Relaxed structures from a DFT study of Pt on Ga's site in GaSb (F-43m)

They can include metastable forms and reference structures, such as a clean host or a free molecule. Learned potentials proposed many of the starting structures, and made any amorphous part.

A periodic cell (Ga63PtSb64, charge -1), relaxed in r2SCAN+rVV10:
128
Lattice="-12.2093 0 12.2093 0 12.2093 12.2093 -12.2093 12.2093 0" pbc="T T T"
Sb -4.579 4.578 4.576
Sb -7.633 7.632 4.576
Sb -10.687 10.686 4.566
Sb -13.742 13.747 4.565
Ga -12.21 6.11 6.102
Ga -6.106 6.102 6.104
Ga -9.161 9.164 6.098
Ga -12.215 12.217 6.088
Ga -15.262 15.255 6.105
Sb -7.637 4.575 7.632
Sb -10.683 7.634 7.629
Sb -4.578 7.632 7.631
Sb -13.737 10.69 7.626
Sb -7.628 10.683 7.63
Sb -16.801 13.74 7.635
Sb -10.685 13.737 7.624
Sb -13.738 16.79 7.631
Ga -9.161 6.105 9.16
Ga -12.213 9.162 9.153
Ga -6.091 9.168 9.164
Ga -15.271 12.211 9.155
Ga -9.153 12.217 9.153
Ga -18.346 15.242 9.173
Ga -12.209 15.263 9.155
Ga -15.267 18.309 9.163
Sb -10.689 4.579 10.683
Sb -13.739 7.636 10.682
Sb -7.628 7.636 10.68
Sb -16.8 10.69 10.685
Sb -10.68 10.687 10.68
Sb -4.551 10.693 10.685
Sb -19.892 13.723 10.696
Sb -13.738 13.735 10.681
Sb -7.623 13.736 10.683
Sb -16.802 16.78 10.684
Sb -10.682 16.789 10.681
Sb -13.73 19.847 10.677
Ga -9.211 3.029 12.242
Ga -12.214 6.105 12.213
Ga -6.105 6.111 12.21
Ga -15.271 9.164 12.207
Ga -9.153 9.162 12.211
Ga -18.341 12.212 12.211
Ga -12.21 12.211 12.209
Ga -6.083 12.217 12.211
Ga -15.268 15.261 12.211
Ga -9.154 15.263 12.207
Ga -12.21 18.318 12.208
Ga -15.211 21.4 12.223
Sb -13.746 4.588 13.743
Sb -16.802 7.644 13.737
Sb -10.683 7.636 13.737
Sb -19.889 10.69 13.72
Sb -13.74 10.686 13.737
Sb -7.624 10.691 13.732
Sb -23.03 13.725 13.707
Sb -16.797 13.734 13.733
Sb -10.682 13.737 13.736
Sb -4.55 13.743 13.731
Sb -19.849 16.787 13.733
Sb -13.738 16.788 13.733
Sb -7.627 16.788 13.734
Sb -10.684 19.848 13.731
Sb -16.77 19.854 13.726
Sb -13.652 22.97 13.686
Ga -18.339 9.178 15.248
Ga -21.424 12.246 15.219
Ga -12.224 21.381 15.24
Ga -15.225 24.388 15.23
Ga -12.193 3.083 15.277
Ga -15.267 6.118 15.258
Ga -9.148 6.117 15.266
Ga -12.21 9.162 15.266
Ga -6.088 9.169 15.257
Ga -15.267 12.216 15.264
Ga -9.154 12.212 15.265
Ga -6.095 15.25 15.252
Ga -18.32 15.267 15.261
Ga -12.214 15.263 15.262
Ga -15.262 18.319 15.259
Ga -9.16 18.312 15.256
Sb -13.74 7.639 16.793
Sb -16.795 10.685 16.787
Sb -10.684 10.689 16.792
Sb -19.853 13.735 16.774
Sb -13.736 13.736 16.793
Sb -7.63 13.74 16.791
Sb -22.885 16.811 16.801
Sb -16.791 16.792 16.784
Sb -10.685 16.787 16.79
Sb -13.735 19.844 16.782
Sb -19.829 19.856 16.781
Sb -16.781 22.91 16.779
Ga -12.208 6.109 18.314
Ga -15.257 9.172 18.324
Ga -18.316 12.215 18.314
Ga -12.212 12.211 18.328
Ga -9.171 15.248 18.325
Ga -21.363 15.268 18.31
Ga -15.266 15.269 18.314
Ga -18.313 18.322 18.311
Ga -21.359 21.371 18.316
Ga -15.264 21.379 18.3
Ga -18.312 24.412 18.31
Sb -16.774 13.735 19.849
Sb -19.835 16.787 19.837
Sb -13.741 16.797 19.835
Sb -22.884 19.826 19.823
Sb -16.789 19.857 19.83
Sb -19.839 22.902 19.835
Sb -13.727 10.685 19.868
Sb -10.695 13.731 19.869
Ga -15.209 12.247 21.411
Ga -18.307 15.268 21.364
Ga -12.24 15.258 21.386
Ga -21.361 18.314 21.362
Ga -15.27 18.328 21.355
Ga -24.379 21.346 21.355
Ga -18.324 21.372 21.359
Ga -21.4 24.365 21.383
Sb -16.794 16.806 22.886
Sb -19.834 19.835 22.889
Sb -22.946 22.889 22.911
Sb -13.67 13.727 22.989
Ga -15.25 15.276 24.385
Ga -18.315 18.318 24.412
Ga -21.387 21.361 24.369
Pt -24.374 24.405 24.379

A periodic cell (Ga63PtSb64, charge -2, atomic moments summing to 0.6 μB), relaxed in r2SCAN+rVV10:
128
Lattice="-12.2093 0 12.2093 0 12.2093 12.2093 -12.2093 12.2093 0" pbc="T T T"
Sb -10.684 10.685 4.549
Sb -4.576 4.577 4.576
Sb -7.634 7.633 4.577
Sb -13.735 13.739 4.55
Ga -6.105 6.105 6.106
Ga -9.169 9.17 6.095
Ga -12.21 12.212 6.08
Ga -15.253 15.248 6.098
Sb -7.636 4.576 7.635
Sb -10.681 7.628 7.628
Sb -4.576 7.634 7.634
Sb -13.734 10.687 7.624
Sb -7.628 10.681 7.628
Sb -16.797 13.738 7.634
Sb -10.683 13.734 7.623
Sb -13.738 16.79 7.629
Ga -9.171 6.094 9.171
Ga -12.214 9.155 9.153
Ga -6.095 9.17 9.169
Ga -15.268 12.208 9.156
Ga -9.153 12.213 9.154
Ga -18.336 15.246 9.176
Ga -12.206 15.265 9.154
Ga -15.255 18.319 9.17
Sb -10.689 4.55 10.688
Sb -13.736 7.626 10.684
Sb -7.628 7.628 10.681
Sb -16.799 10.688 10.687
Sb -10.682 10.682 10.682
Sb -4.549 10.684 10.683
Sb -19.883 13.727 10.692
Sb -13.738 13.739 10.683
Sb -7.622 13.734 10.682
Sb -16.794 16.786 10.684
Sb -10.685 16.792 10.686
Sb -13.733 19.86 10.684
Pt -12.173 0.003 12.174
Ga -12.212 6.087 12.211
Ga -15.269 9.157 12.207
Ga -9.153 9.155 12.213
Ga -18.344 12.21 12.214
Ga -12.21 12.21 12.21
Ga -6.079 12.211 12.209
Ga -15.269 15.263 12.216
Ga -9.153 15.264 12.206
Ga -18.313 18.317 12.219
Ga -12.213 18.329 12.212
Ga -21.405 15.23 12.263
Ga -15.222 21.401 12.253
Sb -13.737 4.556 13.736
Sb -16.797 7.633 13.738
Sb -10.685 7.627 13.735
Sb -19.88 10.686 13.734
Sb -13.739 10.683 13.738
Sb -7.624 10.687 13.734
Sb -22.979 13.688 13.704
Sb -16.798 13.733 13.737
Sb -10.683 13.739 13.738
Sb -4.551 13.739 13.735
Sb -19.84 16.787 13.735
Sb -13.736 16.789 13.736
Sb -7.63 16.791 13.738
Sb -16.78 19.845 13.732
Sb -10.685 19.86 13.732
Sb -13.67 22.989 13.669
Ga -21.396 12.264 15.238
Ga -12.252 21.401 15.222
Ga -15.238 24.371 15.238
Ga -15.251 6.103 15.25
Ga -18.33 9.176 15.25
Ga -12.207 9.157 15.268
Ga -15.267 12.215 15.267
Ga -9.156 12.208 15.267
Ga -6.098 15.248 15.252
Ga -24.369 15.259 15.254
Ga -18.319 15.268 15.268
Ga -12.216 15.263 15.269
Ga -21.359 18.313 15.269
Ga -15.265 18.319 15.264
Ga -9.17 18.321 15.254
Ga -18.306 21.366 15.267
Sb -13.738 7.633 16.795
Sb -16.791 10.684 16.791
Sb -10.687 10.688 16.798
Sb -19.838 13.735 16.789
Sb -13.738 13.733 16.798
Sb -7.634 13.738 16.795
Sb -22.892 16.801 16.799
Sb -16.785 16.788 16.785
Sb -10.684 16.787 16.793
Sb -19.837 19.843 16.788
Sb -13.732 19.845 16.78
Sb -16.791 22.898 16.79
Ga -15.25 9.176 18.328
Ga -18.316 12.22 18.314
Ga -12.215 12.21 18.343
Ga -9.176 15.246 18.334
Ga -21.361 15.269 18.309
Ga -15.269 15.267 18.32
Ga -24.408 18.319 18.319
Ga -18.313 18.314 18.313
Ga -12.219 18.317 18.312
Ga -21.36 21.366 18.321
Ga -15.267 21.367 18.306
Ga -18.315 24.407 18.314
Sb -16.791 13.735 19.837
Sb -19.841 16.788 19.84
Sb -13.735 16.788 19.839
Sb -22.893 19.836 19.836
Sb -16.788 19.844 19.837
Sb -19.838 22.899 19.837
Sb -13.733 10.685 19.88
Sb -10.691 13.726 19.881
Ga -15.238 12.263 21.394
Ga -12.263 15.23 21.403
Ga -18.309 15.27 21.361
Ga -21.363 18.318 21.363
Ga -15.27 18.313 21.359
Ga -24.365 21.376 21.385
Ga -18.322 21.366 21.36
Ga -21.395 24.355 21.395
Sb -16.799 16.801 22.892
Sb -19.837 19.836 22.893
Sb -22.937 22.914 22.937
Sb -13.703 13.686 22.978
Ga -15.253 15.257 24.368
Ga -18.319 18.319 24.407
Ga -21.386 21.377 24.366

A periodic cell (Ga26PtSb27, charge -1), relaxed in r2SCAN+rVV10:
54
Lattice="9.157 0 -9.157 0 9.157 -9.157 9.157 9.157 0" pbc="T T T"
Ga 12.194 12.22 -18.242
Sb 16.936 16.757 -16.883
Sb 10.64 10.64 -16.801
Sb 13.735 13.759 -16.768
Ga 6.2 9.165 -15.325
Ga 12.186 9.227 -15.26
Ga 9.223 12.228 -15.257
Ga 9.155 6.093 -15.247
Ga 15.243 12.21 -15.243
Ga 12.229 15.293 -15.239
Sb 10.698 7.63 -13.74
Sb 7.661 10.694 -13.744
Sb 13.738 10.671 -13.721
Sb 10.708 13.758 -13.726
Sb 16.76 13.756 -13.724
Sb 13.736 16.852 -13.725
Ga 6.085 6.138 -12.205
Ga 12.226 6.121 -12.19
Ga 9.172 9.155 -12.207
Ga 15.3 9.223 -12.189
Ga 6.102 12.193 -12.209
Ga 12.233 12.221 -12.206
Ga 18.268 12.238 -12.204
Ga 9.17 15.264 -12.198
Sb 10.696 4.565 -10.68
Sb 7.635 7.64 -10.671
Sb 13.786 7.635 -10.684
Sb 16.849 10.643 -10.659
Sb 4.557 10.697 -10.652
Sb 10.696 10.688 -10.675
Sb 7.623 13.727 -10.692
Sb 13.742 13.761 -10.675
Sb 10.55 16.776 -10.572
Ga 9.165 6.095 -9.154
Ga 12.236 9.146 -9.165
Ga 15.294 12.215 -9.209
Ga 12.183 15.281 -9.159
Pt 9.157 0.052 -9.143
Ga 6.09 9.154 -9.141
Ga 9.164 12.222 -9.147
Ga 6.139 15.269 -9.129
Sb 13.778 10.677 -7.653
Sb 7.64 4.562 -7.624
Sb 4.55 7.643 -7.611
Sb 10.689 7.638 -7.631
Sb 7.625 10.688 -7.622
Sb 10.708 13.721 -7.603
Ga 3.082 3.025 -6.101
Ga 6.111 6.117 -6.112
Ga 9.153 9.152 -6.095
Sb 4.585 4.577 -4.575
Sb 7.627 7.634 -4.559
Sb 10.664 10.695 -4.563
Ga 2.973 0.029 -2.97

A periodic cell (Ga26PtSb27, net moment 1 μB), relaxed in HSE06:
54
Lattice="9.157 0 -9.157 0 9.157 -9.157 9.157 9.157 0" pbc="T T T"
Ga 12.191 12.192 -18.268
Sb 16.872 16.841 -16.886
Sb 13.734 13.76 -16.794
Sb 10.705 10.584 -16.747
Ga 9.155 6.147 -15.279
Ga 9.203 12.199 -15.268
Ga 15.252 12.228 -15.271
Ga 12.244 9.164 -15.223
Sb 10.693 7.629 -13.729
Sb 7.649 10.699 -13.732
Sb 13.725 10.712 -13.744
Sb 10.683 13.761 -13.735
Sb 16.773 13.758 -13.748
Sb 13.727 16.817 -13.743
Ga 6.095 6.126 -12.215
Ga 12.188 6.08 -12.198
Ga 9.161 9.152 -12.208
Ga 12.202 12.228 -12.214
Ga 18.265 12.196 -12.209
Sb 10.667 4.532 -10.678
Sb 7.634 7.629 -10.679
Sb 13.719 7.63 -10.704
Sb 16.754 10.559 -10.733
Sb 4.575 10.696 -10.664
Sb 10.674 10.699 -10.689
Sb 7.621 13.754 -10.694
Sb 13.724 13.757 -10.69
Sb 10.569 16.84 -10.614
Pt 9.157 0.131 -9.158
Ga 9.151 6.078 -9.163
Ga 15.273 6.147 -9.166
Ga 3.022 6.153 -9.157
Ga 6.103 9.151 -9.154
Ga 12.197 9.152 -9.174
Ga 9.149 12.23 -9.165
Ga 15.272 12.188 -9.202
Sb 13.722 10.693 -7.659
Sb 7.637 4.532 -7.645
Sb 4.58 7.63 -7.622
Sb 10.665 7.631 -7.648
Sb 7.622 10.699 -7.641
Sb 10.676 13.753 -7.635
Ga 6.138 0.06 -6.144
Ga 6.112 6.079 -6.128
Ga 12.204 6.124 -6.113
Ga 9.138 9.154 -6.119
Ga 12.201 12.225 -6.115
Sb 4.571 4.578 -4.584
Sb 7.607 7.628 -4.599
Sb 10.654 10.697 -4.597
Ga 6.099 3.063 -3.054
Ga 9.147 6.139 -3.054
Ga 6.05 9.161 -3.11
Ga 3.007 0.06 -3.023

A periodic cell (Ga26PtSb27, charge -2, net moment 1 μB), relaxed in HSE06:
54
Lattice="9.157 0 -9.157 0 9.157 -9.157 9.157 9.157 0" pbc="T T T"
Ga 12.167 12.195 -18.252
Ga 15.279 15.276 -18.272
Sb 16.867 16.807 -16.869
Sb 10.611 10.635 -16.833
Sb 13.717 13.741 -16.797
Ga 12.164 9.226 -15.291
Ga 9.199 12.201 -15.282
Ga 12.207 15.258 -15.259
Ga 18.268 15.274 -15.281
Ga 15.3 18.286 -15.308
Ga 15.23 12.218 -15.246
Sb 10.676 7.634 -13.762
Sb 7.624 10.693 -13.755
Sb 13.723 10.659 -13.743
Sb 10.672 13.741 -13.745
Sb 16.773 13.749 -13.736
Sb 13.718 16.812 -13.739
Ga 12.198 6.125 -12.201
Ga 9.154 9.16 -12.226
Ga 15.281 9.224 -12.189
Ga 6.094 12.2 -12.199
Ga 12.22 12.216 -12.233
Ga 18.243 12.21 -12.194
Ga 9.192 15.273 -12.191
Ga 15.244 15.27 -12.221
Ga 12.144 18.285 -12.159
Sb 10.676 4.564 -10.689
Sb 7.625 7.635 -10.685
Sb 13.762 7.636 -10.688
Sb 16.822 10.644 -10.651
Sb 4.54 10.689 -10.672
Sb 10.684 10.69 -10.689
Sb 13.729 13.748 -10.691
Sb 7.617 13.751 -10.691
Sb 10.577 16.81 -10.598
Pt 9.134 0.038 -9.163
Ga 9.148 6.089 -9.156
Ga 6.082 9.157 -9.152
Ga 12.223 9.156 -9.164
Ga 9.152 12.225 -9.158
Ga 15.274 12.207 -9.223
Ga 12.177 15.278 -9.2
Sb 7.614 4.565 -7.629
Sb 4.537 7.639 -7.631
Sb 10.675 7.637 -7.634
Sb 7.617 10.693 -7.626
Sb 13.754 10.694 -7.642
Sb 10.684 13.749 -7.624
Ga 6.1 6.127 -6.113
Ga 9.144 9.156 -6.089
Ga 12.204 12.2 -6.105
Sb 4.573 4.585 -4.577
Sb 7.621 7.634 -4.552
Sb 10.664 10.696 -4.556

A periodic cell (Ga26PtSb27, charge -3), relaxed in HSE06:
54
Lattice="9.157 0 -9.157 0 9.157 -9.157 9.157 9.157 0" pbc="T T T"
Ga 12.186 12.175 -18.242
Ga 15.303 15.312 -18.21
Sb 10.614 10.623 -16.858
Sb 13.733 13.73 -16.796
Sb 16.84 16.891 -16.818
Ga 12.17 9.232 -15.301
Ga 9.23 12.171 -15.285
Ga 12.21 15.23 -15.256
Ga 18.23 15.302 -15.286
Ga 15.271 18.259 -15.254
Ga 15.239 12.213 -15.228
Sb 10.681 7.639 -13.764
Sb 13.74 10.643 -13.729
Sb 7.622 10.704 -13.743
Sb 10.671 13.729 -13.736
Sb 16.81 13.723 -13.718
Sb 13.744 16.758 -13.729
Ga 12.206 6.143 -12.187
Ga 9.161 9.163 -12.224
Ga 15.315 9.238 -12.153
Ga 6.138 12.247 -12.177
Ga 12.239 12.213 -12.232
Ga 18.261 12.167 -12.168
Ga 15.273 15.227 -12.201
Ga 9.258 15.312 -12.163
Ga 12.221 18.258 -12.199
Sb 10.697 4.559 -10.684
Sb 7.635 7.632 -10.677
Sb 13.778 7.644 -10.665
Sb 4.573 10.705 -10.689
Sb 10.69 10.698 -10.681
Sb 13.752 13.724 -10.664
Sb 7.649 13.812 -10.661
Sb 16.873 10.622 -10.595
Sb 10.655 16.889 -10.632
Ga 6.091 9.164 -9.15
Ga 15.301 12.172 -9.209
Ga 12.189 15.301 -9.241
Ga 9.162 6.076 -9.15
Pt 0.012 9.141 -9.148
Ga 12.234 9.167 -9.149
Ga 9.164 12.245 -9.149
Sb 7.629 4.559 -7.614
Sb 4.553 7.637 -7.631
Sb 10.688 7.634 -7.625
Sb 7.634 10.698 -7.621
Sb 13.755 10.702 -7.607
Sb 10.682 13.805 -7.633
Ga 3.041 3.086 -6.114
Ga 6.128 6.143 -6.103
Ga 9.165 9.166 -6.076
Sb 4.586 4.61 -4.569
Sb 10.707 10.7 -4.554
Sb 7.649 7.645 -4.531

A periodic cell (Ga26PtSb27, charge +1), relaxed in HSE06:
54
Lattice="9.157 0 -9.157 0 9.157 -9.157 9.157 9.157 0" pbc="T T T"
Sb 13.743 13.749 -16.794
Sb 16.83 16.921 -16.839
Sb 10.76 10.487 -16.699
Ga 9.168 6.185 -15.275
Ga 9.203 12.154 -15.258
Sb 10.702 7.618 -13.691
Sb 7.652 10.692 -13.693
Sb 13.731 10.742 -13.738
Sb 16.794 13.746 -13.742
Sb 10.679 13.753 -13.723
Sb 13.737 16.778 -13.734
Ga 6.112 6.107 -12.199
Ga 9.167 9.146 -12.18
Ga 12.193 12.232 -12.192
Ga 6.128 12.251 -12.186
Sb 16.707 10.454 -10.775
Sb 10.663 4.49 -10.66
Sb 7.649 7.606 -10.667
Sb 13.686 7.613 -10.701
Sb 4.621 10.689 -10.66
Sb 10.673 10.703 -10.673
Sb 13.731 13.743 -10.672
Sb 7.642 13.789 -10.673
Sb 10.628 16.921 -10.644
Pt 9.159 0.164 -9.155
Ga 9.158 6.052 -9.155
Ga 15.276 6.182 -9.165
Ga 12.179 9.143 -9.167
Ga 15.277 12.144 -9.177
Ga 9.153 12.241 -9.159
Ga 3.033 6.187 -9.138
Ga 6.136 9.143 -9.147
Ga 3.048 12.151 -9.118
Sb 7.658 4.489 -7.646
Sb 4.626 7.617 -7.612
Sb 10.667 7.606 -7.644
Sb 7.639 10.702 -7.639
Sb 13.691 10.686 -7.649
Sb 10.668 13.782 -7.643
Ga 6.088 0.102 -6.082
Ga 3.033 3.096 -6.123
Ga 6.129 6.034 -6.128
Ga 12.205 6.107 -6.11
Ga 9.146 9.144 -6.132
Ga 6.119 12.232 -6.12
Ga 3.153 9.106 -6.005
Sb 4.58 4.561 -4.577
Sb 7.61 7.615 -4.623
Sb 10.666 10.687 -4.622
Ga 5.99 9.097 -3.164
Ga 3.074 0.101 -3.069
Ga 3.027 6.035 -3.03
Ga 9.153 6.181 -3.043
Ga 9.129 12.147 -3.045

A periodic cell (Ga26PtSb27, charge -1, net moment 2 μB), relaxed in HSE06:
54
Lattice="9.157 0 -9.157 0 9.157 -9.157 9.157 9.157 0" pbc="T T T"
Ga 12.204 12.165 -18.26
Ga 15.281 15.309 -18.278
Sb 10.709 10.584 -16.753
Sb 13.737 13.74 -16.79
Sb 16.837 16.883 -16.846
Ga 9.211 12.167 -15.263
Ga 15.258 12.217 -15.258
Ga 12.209 15.251 -15.261
Ga 18.279 15.313 -15.281
Ga 12.246 9.16 -15.225
Sb 10.69 7.625 -13.729
Sb 7.633 10.689 -13.728
Sb 13.735 10.691 -13.735
Sb 10.681 13.74 -13.733
Sb 16.791 13.738 -13.737
Sb 13.737 16.777 -13.734
Ga 12.188 6.077 -12.188
Ga 9.16 9.152 -12.207
Ga 6.121 12.231 -12.192
Ga 12.213 12.218 -12.213
Ga 18.269 12.164 -12.197
Ga 9.194 15.306 -12.193
Ga 15.265 15.251 -12.205
Sb 10.673 4.517 -10.669
Sb 7.637 7.622 -10.676
Sb 13.728 7.622 -10.69
Sb 16.764 10.564 -10.711
Sb 4.585 10.689 -10.681
Sb 10.681 10.691 -10.681
Sb 13.734 13.739 -10.679
Sb 7.637 13.782 -10.677
Sb 10.62 16.882 -10.637
Pt 9.164 0.114 -9.151
Ga 9.159 6.07 -9.154
Ga 6.106 9.152 -9.153
Ga 12.21 9.152 -9.16
Ga 9.156 12.231 -9.158
Ga 15.275 12.164 -9.2
Ga 12.185 15.314 -9.188
Sb 7.645 4.517 -7.639
Sb 4.585 7.623 -7.624
Sb 10.678 7.623 -7.635
Sb 7.633 10.69 -7.632
Sb 13.728 10.689 -7.633
Sb 10.675 13.78 -7.637
Ga 6.109 0.01 -6.107
Ga 6.126 6.077 -6.124
Ga 9.153 9.151 -6.103
Ga 12.193 12.232 -6.12
Sb 4.577 4.578 -4.579
Sb 7.623 7.622 -4.584
Sb 10.681 10.689 -4.585
Ga 6.066 9.156 -3.09
Ga 3.049 0.009 -3.048

A periodic cell (Ga26PtSb27, charge -1), relaxed in HSE06:
54
Lattice="9.157 0 -9.157 0 9.157 -9.157 9.157 9.157 0" pbc="T T T"
Ga 12.194 12.209 -18.245
Sb 16.943 16.748 -16.912
Sb 10.646 10.639 -16.802
Sb 13.737 13.761 -16.779
Ga 12.191 9.211 -15.273
Ga 9.221 12.219 -15.264
Ga 15.244 12.213 -15.25
Ga 12.225 15.287 -15.249
Sb 10.7 7.628 -13.747
Sb 7.662 10.689 -13.748
Sb 13.733 10.671 -13.737
Sb 10.7 13.76 -13.733
Sb 16.766 13.764 -13.74
Sb 13.732 16.856 -13.737
Ga 6.087 6.137 -12.221
Ga 12.208 6.101 -12.194
Ga 9.17 9.143 -12.213
Ga 15.278 9.211 -12.198
Ga 6.091 12.177 -12.215
Ga 12.224 12.213 -12.222
Ga 18.251 12.228 -12.21
Ga 9.158 15.254 -12.202
Sb 10.686 4.549 -10.684
Sb 7.638 7.627 -10.675
Sb 13.761 7.632 -10.693
Sb 16.819 10.648 -10.677
Sb 10.689 10.688 -10.687
Sb 7.612 13.713 -10.701
Sb 13.729 13.764 -10.695
Sb 4.557 10.683 -10.648
Sb 10.533 16.749 -10.552
Pt 9.15 0.066 -9.162
Ga 9.158 6.073 -9.156
Ga 12.217 9.141 -9.168
Ga 9.158 12.215 -9.155
Ga 15.274 12.216 -9.223
Ga 6.129 15.266 -9.151
Ga 12.187 15.265 -9.152
Ga 6.099 9.142 -9.143
Sb 13.76 10.681 -7.665
Sb 7.628 4.549 -7.628
Sb 4.558 7.631 -7.615
Sb 10.676 7.627 -7.637
Sb 7.625 10.689 -7.625
Sb 10.706 13.707 -7.607
Ga 6.202 0.02 -6.192
Ga 6.112 6.101 -6.112
Ga 9.145 9.143 -6.098
Ga 12.229 12.173 -6.091
Ga 9.164 15.253 -6.107
Sb 4.58 4.572 -4.576
Sb 7.617 7.629 -4.561
Sb 10.651 10.688 -4.562
Ga 2.958 0.021 -2.961

A periodic cell (Ga26PtSb27, net moment 1 μB), relaxed in DD-RSH-CAM:
54
Lattice="9.157 0 -9.157 0 9.157 -9.157 9.157 9.157 0" pbc="T T T"
Ga 12.187 12.187 -18.262
Sb 16.876 16.851 -16.889
Sb 10.699 10.572 -16.754
Sb 13.733 13.761 -16.797
Ga 9.152 6.151 -15.282
Ga 9.209 12.195 -15.273
Ga 15.252 12.23 -15.272
Ga 12.243 9.166 -15.224
Sb 10.693 7.628 -13.73
Sb 7.65 10.7 -13.733
Sb 13.725 10.714 -13.744
Sb 10.681 13.762 -13.735
Sb 16.776 13.759 -13.748
Sb 13.727 16.82 -13.743
Ga 15.207 9.162 -12.267
Ga 6.094 6.127 -12.215
Ga 12.186 6.079 -12.196
Ga 9.161 9.152 -12.209
Ga 12.201 12.23 -12.213
Ga 18.259 12.191 -12.204
Sb 10.666 4.527 -10.677
Sb 7.635 7.628 -10.678
Sb 13.72 7.628 -10.705
Sb 16.759 10.548 -10.727
Sb 4.574 10.697 -10.663
Sb 10.674 10.698 -10.688
Sb 7.621 13.756 -10.694
Sb 13.724 13.758 -10.687
Sb 10.567 16.85 -10.61
Pt 9.157 0.126 -9.159
Ga 9.151 6.076 -9.163
Ga 3.018 6.158 -9.16
Ga 15.277 6.152 -9.163
Ga 6.102 9.151 -9.154
Ga 12.198 9.152 -9.174
Ga 9.149 12.232 -9.165
Ga 15.276 12.184 -9.208
Sb 13.723 10.694 -7.66
Sb 7.638 4.527 -7.645
Sb 4.579 7.629 -7.622
Sb 10.664 7.631 -7.648
Sb 7.622 10.699 -7.641
Sb 10.677 13.755 -7.635
Ga 6.139 0.058 -6.145
Ga 6.114 6.078 -6.13
Ga 12.205 6.125 -6.112
Ga 9.138 9.154 -6.117
Ga 12.201 12.224 -6.115
Sb 4.571 4.579 -4.584
Sb 7.607 7.627 -4.598
Sb 10.653 10.698 -4.595
Ga 6.1 3.062 -3.053
Ga 9.151 6.144 -3.05
Ga 3.006 0.059 -3.022

A periodic cell (Ga26PtSb27, charge -2, net moment 1 μB), relaxed in DD-RSH-CAM:
54
Lattice="9.157 0 -9.157 0 9.157 -9.157 9.157 9.157 0" pbc="T T T"
Ga 15.283 15.278 -18.267
Ga 12.165 12.189 -18.247
Sb 16.886 16.812 -16.885
Sb 10.607 10.632 -16.838
Sb 13.718 13.742 -16.798
Ga 12.161 9.23 -15.298
Ga 9.205 12.196 -15.286
Ga 12.208 15.26 -15.257
Ga 18.265 15.274 -15.285
Ga 15.313 18.277 -15.32
Ga 15.229 12.215 -15.247
Sb 10.68 7.634 -13.77
Sb 7.625 10.692 -13.759
Sb 13.723 10.656 -13.742
Sb 10.669 13.741 -13.745
Sb 16.773 13.748 -13.737
Sb 13.72 16.823 -13.738
Ga 12.193 6.127 -12.196
Ga 9.155 9.156 -12.229
Ga 15.286 9.229 -12.183
Ga 6.092 12.2 -12.205
Ga 12.22 12.215 -12.234
Ga 18.24 12.205 -12.192
Ga 9.194 15.274 -12.188
Ga 15.242 15.271 -12.22
Ga 12.134 18.278 -12.149
Sb 10.677 4.558 -10.688
Sb 7.621 7.641 -10.681
Sb 13.766 7.636 -10.687
Sb 4.537 10.691 -10.676
Sb 10.681 10.692 -10.69
Sb 7.615 13.751 -10.692
Sb 13.727 13.75 -10.686
Sb 16.829 10.643 -10.646
Sb 10.561 16.814 -10.584
Pt 9.135 0.046 -9.163
Ga 9.149 6.087 -9.159
Ga 12.223 9.156 -9.164
Ga 9.151 12.226 -9.156
Ga 15.278 12.201 -9.226
Ga 12.171 15.281 -9.202
Ga 6.073 9.157 -9.15
Sb 7.616 4.561 -7.63
Sb 4.532 7.635 -7.627
Sb 10.673 7.638 -7.635
Sb 7.617 10.691 -7.627
Sb 13.758 10.693 -7.641
Sb 10.687 13.75 -7.621
Ga 6.105 6.127 -6.114
Ga 9.144 9.157 -6.085
Ga 12.206 12.197 -6.104
Sb 4.569 4.593 -4.577
Sb 10.667 10.696 -4.553
Sb 7.62 7.635 -4.546

A periodic cell (Ga26PtSb27, charge -3), relaxed in DD-RSH-CAM:
54
Lattice="9.157 0 -9.157 0 9.157 -9.157 9.157 9.157 0" pbc="T T T"
Ga 12.184 12.172 -18.24
Ga 15.307 15.316 -18.204
Sb 10.608 10.617 -16.865
Sb 13.734 13.728 -16.799
Sb 16.843 16.901 -16.82
Ga 12.166 9.234 -15.305
Ga 9.232 12.167 -15.288
Ga 12.207 15.228 -15.259
Ga 18.224 15.304 -15.29
Ga 15.269 18.258 -15.252
Ga 15.238 12.212 -15.227
Sb 10.68 7.637 -13.768
Sb 13.739 10.636 -13.73
Sb 7.621 10.705 -13.744
Sb 10.667 13.727 -13.736
Sb 16.813 13.72 -13.719
Sb 13.744 16.751 -13.729
Ga 12.206 6.145 -12.187
Ga 9.161 9.163 -12.226
Ga 6.139 12.25 -12.175
Ga 12.24 12.212 -12.233
Ga 18.259 12.163 -12.165
Ga 15.275 15.224 -12.198
Ga 9.264 15.315 -12.159
Ga 12.223 18.257 -12.201
Ga 15.318 9.241 -12.149
Sb 10.699 4.556 -10.686
Sb 7.637 7.633 -10.675
Sb 13.782 7.643 -10.664
Sb 4.572 10.707 -10.691
Sb 10.689 10.698 -10.682
Sb 13.752 13.722 -10.661
Sb 7.65 13.818 -10.66
Sb 16.879 10.616 -10.588
Sb 10.654 16.899 -10.63
Ga 15.304 12.168 -9.21
Ga 12.185 15.304 -9.245
Ga 9.162 6.073 -9.15
Pt 0.013 9.142 -9.148
Ga 6.088 9.164 -9.149
Ga 12.236 9.167 -9.15
Ga 9.164 12.246 -9.149
Sb 7.628 4.556 -7.612
Sb 4.549 7.636 -7.63
Sb 10.686 7.636 -7.627
Sb 7.634 10.699 -7.621
Sb 13.756 10.703 -7.606
Sb 10.682 13.809 -7.633
Ga 3.039 3.088 -6.115
Ga 6.129 6.145 -6.102
Ga 9.164 9.166 -6.074
Sb 4.587 4.61 -4.568
Sb 10.709 10.701 -4.553
Sb 7.649 7.644 -4.526
